Crystal & Space group & System & Method & Result & measured \\
\hline
tetragonal Bi$_{2}$Zr(211) surface & I4/mcm, no. 140 & - & r2SCAN & work function 4.28 eV & - \\
CdZn3Ga4Sb4Te4 & Pm & - & r²SCAN+rVV10 & net spin moment 0.00 Bohr magnetons per atom & - \\
monoclinic AgAu$_{11}$Be$_{6}$O$_{24}$ & C2/m, no. 12 & - & G0W0 from r²SCAN & computed E$_{g}$ (G0W0) 2.53 eV & - \\
monoclinic Co$_{2}$Mo$_{3}$Si$_{3}$ & Pm, no. 6 & - & r2SCAN & shear modulus μ 137 GPa; modulus of elasticity 350 GPa & - \\
Ru3B2 & P63/mmc & (20-21) surface & r2SCAN & surface energy 2.85 J m-2 & - \\
In2O & P63mc & no spin & r²SCAN+rVV10 & cell volume per atom 19.4 Å^3/atom & - \\
orthorhombic Cs$_{2}$Cu$_{3}$InTe$_{4}$ & Ibam, no. 72 & - & r²SCAN+rVV10 & ΔH$_{f}$ -0.58 eV atom⁻¹ & - \\
monoclinic Mn$_{11}$Na$_{4}$O$_{24}$ & C2/m, no. 12 & - & r²SCAN+U & surface energy weighted by Wulff facet area fractions 0.65 J m-2; proportion of the equilibrium particle surface occupied by the dominant facet type 62 %; particle flatness (Wulff model) 3.52; elongation of the Wulff shape 1.01; ECS sphericity 0.70; energy of formation of a 5 nm nanocrystal -1.811 eV atom⁻¹ & - \\
perovskite-type BRh$_{3}$Y & Pm-3m, no. 221 & - & r2SCAN & computed E$_{g}$ 0.00 eV & band gap = 0 eV (a metal, no gap) \\
tetragonal Ba$_{3}$BrNbO$_{6}$Sc & P4/nmm, no. 129 & - & r²SCAN+rVV10 & computed E$_{g}$ 0.00 eV & - \\
triclinic O$_{9}$P$_{3}$Ru & P-1, no. 2 & neutral O vacancy defect (Vac$_{\mathrm{O}}$) & r2SCAN & change in net magnetic moment per vacancy 0.00 Bohr magnetons & - \\
tetragonal Mn$_{5}$Si$_{22}$W$_{7}$Zn$_{2}$ & P4/mmm, no. 123 & - & r2SCAN & net spin moment 0.00 Bohr magnetons per atom & - \\